{"compound": "Br2Cl4Rb2V", "space_group": "I4/mmm", "method": "HSE06", "largest spin moment on one atom [μB]": 1.053}
{"compound": "Ba2FeO6Ru", "space_group": "Fm-3m", "system": "Fe-site Mn, 1/4 substitution", "method": "HSE06", "remark": "not the ground state; doubtful", "largest spin moment on one atom [μB]": 4.153}
{"compound": "K2MnCl4Br2", "space_group": "I4/mmm", "method": "WC", "largest spin moment on one atom [μB]": 2.819}
{"compound": "zircon-type CrLuO4(110) surface", "system": "thickness t = 4.9 Å", "method": "HSE06", "largest spin moment on one atom [μB]": 0.852}
{"compound": "BrI2NbO", "space_group": "C2/m", "system": "neutral Br vacancy, 30-atom supercell", "method": "r²SCAN", "remark": "doubtful: differences from other cells or methods may come from unequal k-meshes, smearings or other settings", "largest spin moment on one atom [μB]": 0.384}
{"compound": "LiMnF4", "space_group": "P21/c", "system": "(010) surface, 9.3 Å film", "method": "LDA+U", "largest spin moment on one atom [μB]": 3.746}
{"compound": "Ag2Se4Tl2U(010) surface", "space_group": "C2/m", "system": "thickness t = 6.3 Å", "method": "r²SCAN", "largest spin moment on one atom [μB]": 1.428}
{"compound": "zircon-type holmium orthovanadate(100) surface", "system": "thickness t = 3.6 Å", "method": "r²SCAN", "largest spin moment on one atom [μB]": 3.891}
{"compound": "Cd2Mn3O8(110) surface", "space_group": "C2/m", "system": "thickness t = 15.1 Å", "method": "r²SCAN", "remark": "not the ground state", "largest spin moment on one atom [μB]": 2.685}
{"compound": "CrVMoO7", "space_group": "P-1", "method": "r2SCAN+rVV10", "largest spin moment on one atom [μB]": 2.469}
{"compound": "LiFeAs2O7", "space_group": "C2", "method": "AM05", "largest spin moment on one atom [μB]": 3.951, "observed": "ordered moment 4.28 μB (for Fe, incommensurate spiral structure, neutron powder diffraction)"}
{"compound": "In4IrSc5(110) surface", "space_group": "P4/mmm", "system": "thickness t = 8.9 Å", "method": "HSE06", "remark": "doubtful: a missing or small moment may come from starting with too little spin, or none", "largest spin moment on one atom [μB]": 0.200}
{"compound": "Ba2FeTaO6", "space_group": "Fm-3m", "method": "MS-B86bl", "remark": "not the ground state", "largest spin moment on one atom [μB]": 4.112}
{"compound": "ZrTiNb2I12", "space_group": "C2/m", "method": "HSE06+D3(BJ)", "largest spin moment on one atom [μB]": 1.145}
{"compound": "GdP5(001) surface", "space_group": "P21/m", "system": "thickness t = 10.4 Å", "method": "HSE06", "largest spin moment on one atom [μB]": 6.970}
{"compound": "S4VZr(010) surface", "space_group": "Pc", "system": "thickness t = 6.0 Å", "method": "HSE03", "largest spin moment on one atom [μB]": 1.156}
{"compound": "Co3Mn", "space_group": "R-3m", "method": "HLE17", "remark": "doubtful: the result may owe much to the strain of another method's geometry", "largest spin moment on one atom [μB]": 3.594, "observed": "Co0.75Mn0.25 (alloy, Fm-3m): ordered moment 0.6 μB (for Co, average moment)"}
{"compound": "L12 CrPt3(311) surface", "system": "thickness t = 7.0 Å", "method": "HSE06", "remark": "doubtful: the result may have an error that comes from the set-up or the analysis", "largest spin moment on one atom [μB]": 3.564}
{"compound": "rhombohedral bismuth ferrite", "method": "mBEEF", "largest spin moment on one atom [μB]": 3.976, "observed": "ordered moment 3.9 μB (for Fe, give or take 0.2, including the spin that spreads onto neighbouring oxygen, at 5 K, by inelastic neutron scattering, on a single crystal)"}
{"compound": "Pt2SSe5V", "space_group": "Cm", "system": "sheet, 1L", "method": "rVV10", "largest spin moment on one atom [μB]": 1.087}
{"compound": "Ca2MnO4", "space_group": "Pbam", "system": "(010) surface, 13.9 Å film", "method": "PBEsol", "largest spin moment on one atom [μB]": 2.566}
{"compound": "GdIS", "space_group": "Pmmn", "method": "rVV10", "largest spin moment on one atom [μB]": 6.927}
{"compound": "double perovskite Ba2FeO6W", "space_group": "Fm-3m", "method": "HSE06", "largest spin moment on one atom [μB]": 3.711, "observed": "Ba2FeO6W (I4/m): ordered moment 3.49 μB (for Fe, 10 K, neutron powder diffraction)"}
{"compound": "ordered CaSe0.5Te0.5", "space_group": "P4/mmm", "system": "Se-site As, 10% As substitution", "method": "PBEsol", "remark": "doubtful: differences from other cells or methods may come from unequal k-meshes, smearings or other settings", "largest spin moment on one atom [μB]": 0.120}
{"compound": "LaNiO6At", "space_group": "P312", "system": "neutral H interstitial, 27-atom cell", "method": "SCAN0", "remark": "doubtful: differences from other cells or methods may come from unequal k-meshes, smearings or other settings", "largest spin moment on one atom [μB]": 0.342}
{"compound": "Mo3S5Te", "system": "neutral Mo vacancy (next to 5 S and 1 Te) in a sheet, 27-atom supercell", "method": "MS0", "largest spin moment on one atom [μB]": 0.343}
{"compound": "Cr2GaSe4", "space_group": "Fd-3m", "method": "HISS", "largest spin moment on one atom [μB]": 3.394}
{"compound": "Mn2S6Ti", "space_group": "P-3m1", "method": "LDA", "remark": "doubtful: the moment doesn't fit the electron count, so bands are partly filled on this k-mesh", "largest spin moment on one atom [μB]": 3.228}
{"compound": "HfMoO4(100) surface", "space_group": "Cmmm", "system": "thickness t = 6.7 Å", "method": "HSE12", "largest spin moment on one atom [μB]": 1.167}
{"compound": "BaF6Mo(11-20) surface", "space_group": "R-3", "system": "thickness t = 15.9 Å", "method": "r²SCAN", "largest spin moment on one atom [μB]": 1.359}
{"compound": "nickel carbodiimide", "space_group": "Cmcm", "system": "neutral C on the Ni site, 32-atom supercell", "method": "HSE06", "largest spin moment on one atom [μB]": 1.617}
{"compound": "MoNb2Se4Te2", "space_group": "P3m1", "method": "HSE12s", "largest spin moment on one atom [μB]": 0.743}